Computed values

We ran r2SCAN+rVV10 on LiCaYMg3N4 (P3m1) and found that its bulk modulus B is 120 GPa.
When monoclinic Fe2O5P (C2/c, monoclinic) is calculated with r2SCAN+U, the maximum on-site magnetic moment is 3.93 μ_B, the μ_0M_s is 0.00 T and the energy of the lowest non-ferromagnetic order relative to the ferromagnetic state is -58 meV per magnetic atom. When Fe2O5P (Pnma) is measured, the ordered moment is 4.22 μB (for Fe, the larger of two iron sites, at 12.1 K).